Simulation summary

When C14H18Ag2Cl4N2 (C2/m, no. 12) (+3% (001) biaxial strain) is calculated with r²SCAN+D3(BJ), the mean atomic volume is 11.6 A^3/atom. When HfTiSnS6 (Cm) is calculated with rev-vdW-DF2, the mean atomic volume is 21.6 A^3/atom. When Ni2CoAl4 (R-3m, no. 166) is calculated with MACE-MPA-0 (machine-learned potential) (remark: doubtful: it relaxed to a cell whose proportions differ from the given one's by over 8%), the mean atomic volume is 14.7 A^3/atom. When ordered In0.6Al0.4P0.4Sb0.6 (R3m, no. 160) is calculated with MACE-MPA-0 (machine-learned potential), the mean atomic volume is 29.5 A^3/atom. We ran DFT (PBEsol) on Pb2SnTiO6 (Fm-3m, no. 225) (+2.25% (001) biaxial strain) and found that its mean atomic volume is 13.2 A^3/atom. When SrLu2HfO6 (R-3, no. 148) is calculated with DFT (PBEsol), the mean atomic volume is 14.7 A^3/atom. We ran PET-OMat-S (machine-learned potential) on Hg3S2Te (Cm, no. 8) and found that its mean atomic volume is 30.1 A^3/atom. We ran DFT (PBEsol) on ordered SnS0.75Te0.25 (Amm2, no. 38) and found that its mean atomic volume is 25.6 A^3/atom. We ran rev-vdW-DF2 on Mo3S2Te4 (P3m1, no. 156) (under 4.5 GPa) and found that its mean atomic volume is 21.4 A^3/atom. We ran DFT (r2SCAN) on Ti2Co3Ag2 (R3m, no. 160) and found that its mean atomic volume is 14.5 A^3/atom. When aluminum niobate (AlNbO4) (P2_12_12, no. 18) (+1% (100) biaxial strain) is calculated with SevenNet-l3i5 (machine-learned potential), the mean atomic volume is 10.7 A^3/atom. When La2Rh4CuBi3 (P-4m2, no. 115) is calculated with DFT (PBEsol), the mean atomic volume is 21.4 A^3/atom. When W3Mo2Ru3 (Pm) (at 10 GPa) is calculated with MACE-MPA-0 (machine-learned potential), the mean atomic volume is 14.7 A^3/atom. We ran PET-OMat-S (machine-learned potential) on PdMoO4 (P2/c, no. 13) and found that its mean atomic volume is 11.9 A^3/atom. When ordered MgHfPt2Sb0.5As1.5 (C2, no. 5) (-0.8% (001) biaxial strain) is calculated with optPBE-vdW, the mean atomic volume is 20.2 A^3/atom. When Sn2GeTe3 (C2/c, no. 15) is calculated with BEEF-vdW, the mean atomic volume is 32.2 A^3/atom. We ran EAM (force field) on Ti2CoAu (P4/mmm) (remark: doubtful: it relaxed to a cell whose proportions differ from the given one's by over 8%) and found that its mean atomic volume is 16.0 A^3/atom. When C4H10 (P21/c) (-1.2% biaxial strain in the (001) plane) is calculated with HSE06+D3 (remark: doubtful: two programs disagree under rVV10), the mean atomic volume is 7.6 A^3/atom. When L10 AuCu is calculated with SevenNet-l3i5 (machine-learned potential), the mean atomic volume is 15.0 A^3/atom. Experimentally, it has a volume of 14.39 Å³/atom (diffraction). We ran DFT (r2SCAN) on Cs4AsI (R-3m) (P2/m order with 50% unlike pairs) and found that its mean atomic volume is 59.1 A^3/atom. When Ni3Cu5 (P4mm) (+2% uniaxial strain along [110]) is calculated with DFT (PBEsol), the mean atomic volume is 11.1 A^3/atom. When AuAg4Zn4 (I4/mmm, no. 139) is calculated with hybrid DFT (HSE06), the mean atomic volume is 16.3 A^3/atom. When SbAs3S4Te2 (Cm) is calculated with PET-MAD-S 1.6 (machine-learned potential), the mean atomic volume is 31.8 A^3/atom. We ran MEAM (force field) on Mn4Co3Ni (I4/mmm, no. 139) and found that its mean atomic volume is 11.4 A^3/atom. When MgHg3S4 (R3m) (+4.5% biaxial strain in the (11-20) plane) is calculated with DFT (PBEsol), the mean atomic volume is 25.9 A^3/atom. We ran BLYP on NaScAs2O7 (C2, no. 5) (-1% (001) biaxial strain) and found that its mean atomic volume is 13.9 A^3/atom. We ran DFT (PBEsol) on CrFe2Ru (P4mm, no. 99) (remark: not the ground state) and found that its mean atomic volume is 11.7 A^3/atom. We ran DFT (PBEsol) on full-Heusler MnFe2Si (+3% (001) biaxial strain) and found that its mean atomic volume is 10.9 A^3/atom. As measured, unstrained MnFe2Si (Fm-3m) has a volume of 10.92 Å³/atom (diffraction). We ran DFT (PBEsol) on Y2ScInSb4 (I-4m2, no. 119) and found that its mean atomic volume is 28.0 A^3/atom. We ran PET-MAD-S 1.6+D3(BJ) (machine-learned potential) on BaCaHgP2 (P1) (P1 order with 50% unlike pairs) and found that its mean atomic volume is 26.7 A^3/atom. When ScSbTe (P4/nmm, no. 129) is calculated with DFT-LDA, the mean atomic volume is 24.0 A^3/atom. When C14H12Br4 (P-1, no. 2) (under 1.5 GPa) is calculated with r²SCAN+D3(BJ), the mean atomic volume is 11.1 A^3/atom. When C14H12Br4 (P-1) at ambient pressure is measured, the volume is 12.28 Å³/atom (100 K, diffraction).